{"compound": "Hf2TiO6", "space_group": "Pbcn, #60", "method": "r2SCANh", "mean atomic volume [Å³ per atom]": 11.4}
{"compound": "CaAgIn4", "space_group": "Cmcm, #63", "method": "r²SCAN", "mean atomic volume [Å³ per atom]": 24.8}
{"compound": "Ba3Nb4O12", "space_group": "Im-3m, #229", "method": "r²SCAN", "mean atomic volume [Å³ per atom]": 14.0}
{"compound": "AlAsO4", "space_group": "I-4, #82", "method": "r²SCAN", "mean atomic volume [Å³ per atom]": 16.3, "experiment": "AlAsO4 (P3121): volume = 13.66 Å³/atom (diffraction)"}